MgO₈Sb₂Sn (C2/m) by r²SCAN (remark: doubtful) -> hole effective mass (harmonic mean over directions) 1.465 m₀
LiRu₃Y₂ (R3̄m) by r²SCAN -> formation energy per atom -0.20 eV/atom
ordered Ga₀.₈Al₀.₂P₀.₄As₀.₆ (Imm2) by r2SCAN+rVV10 -> calculated VBM–CBM gap 1.55 eV
Al₄As₄InN (Imm2) by SevenNet-0 (machine-learned potential) -> volume 21.6 Å³ per atom
AgInSe₂ (AISe) (Amm2) by GGA-PBEsol -> calculated VBM–CBM gap 0.00 eV; vs experiment: AgInSe2 (chalcopyrite, I-42d): band gap = 1.24 eV (300 K)
Ag₂CuIn₂Ni (P3m1), (0001)-plane biaxial strain: -4.5% by MACE-MPA-0 (machine-learned potential) -> strain energy per atom 35.38 meV atom⁻¹, ⟨σ∥⟩ (tension positive) -6.763 GPa
Br₂GeLu₂ (P3̄m1) by PET-OMAD-S+D3(BJ) (machine-learned potential) -> Hill shear modulus 13.75 GPa, E_VRH 35.98 GPa, single-crystal elastic constant C11 54.75 GPa, single-crystal elastic constant C12 27.06 GPa, single-crystal elastic constant C13 18.47 GPa, single-crystal elastic constant C33 46.37 GPa
SnO (Pca21), +3% uniaxial strain along [100] by rev-vdW-DF2 -> volume 20.0 Å³ per atom; vs experiment: unstrained SnO (P4/nmm): volume = 17.46 Å³/atom (diffraction)
In3AlNAs3 (P3m1), -1.2% biaxial strain in the (0001) plane by r²SCAN -> strain energy per atom 2.867 meV atom⁻¹, ⟨σ∥⟩ (tension positive) -1.619 GPa
AgBa₂F₂LiTe₂ (P4̄m2), applied [001]–[100] shear of +2.25% by evGW@r2SCAN -> calculated lowest direct bandgap 3.696 eV, median optical transition energy E_med 6.622 eV
CdPd2Zn (Fm-3m) by HSE06 -> formation energy per atom -0.60 eV/atom
AlCu₃Ti (R3̄m), ordered, space group R3̄m, 37% unlike pairs by GGA-PBEsol (remark: doubtful: a label or description may not fit the structure that was computed) -> energy relative to the R3m ordering with 57% unlike pairs 30.39 meV atom⁻¹
Mg2Ir3Ga (R-3m) by HSE06 (remark: without LO-TO splitting) -> maximum zone-center phonon frequency (no LO-TO splitting) 327 cm^-1
VBr3 (C2/m), spins alternating (100) planes by r2SCAN+D3(BJ) -> magnetic moment 0.00 μB/atom
In₃S₆Sb (P2₁/m) by vdW-DF-cx -> effective mass of electrons 0.41 m₀
AsCrS₄, nanosheet by GGA-PBEsol -> nearest-neighbor distance averaged over all atoms 2.325 angstrom, thickness between the outermost atoms 2.731 angstrom, lattice parameter a 6.585 angstrom, lattice constant b 11.96 angstrom, ⟨dNN⟩ (As site, 4-fold coordination) 2.396 angstrom
Ca₄O₁₀Sn₃ (I4/mmm) by HSE06 -> volume 13.3 Å³ per atom
AgBiCa (P4/nmm) by HSE06 -> density of states within about 0.2 eV of the Fermi energy 0.029 states/eV per atom
IrNi₂Si₄V₂ (P3m1) by GGA-PBEsol -> density of states within about 0.2 eV of the Fermi energy 0.541 states/eV per atom, spin polarisation near the Fermi level 36.08 %, highest spin moment of any atom 0.622 μ_B, magnetocrystalline anisotropy per atom (positive favours an easy axis over an easy plane) -0.027 meV atom⁻¹, magnetocrystalline anisotropy energy per unit volume (positive values favor an easy axis) -0.303 MJ/m³, orbital magnetic moment μL of the most magnetic species -0.011 μ_B
NiPdSi₂ (P4mm) by MACE-MPA-0 (machine-learned potential) -> lowest zone-center optical phonon frequency (negative if imaginary) 123.8 cm^-1
Al₂As₃Ga₄P₃ (Pm), uniaxial strain ∥ [100]: +2.4% by PET-OMat-S (machine-learned potential) -> strain energy per atom 4.445 meV atom⁻¹, σ (uniaxial, tension positive) 2.653 GPa
O₃SbSc (R3m) by HSE06 -> volume 14.9 Å³ per atom
MgS (magnesium monosulfide) (P3m1) by r²SCAN -> calculated VBM–CBM gap 4.14 eV
Sr2IrGa2 (C2/m) by MACE-MPA-0 (machine-learned potential) -> formation energy per atom -0.50 eV/atom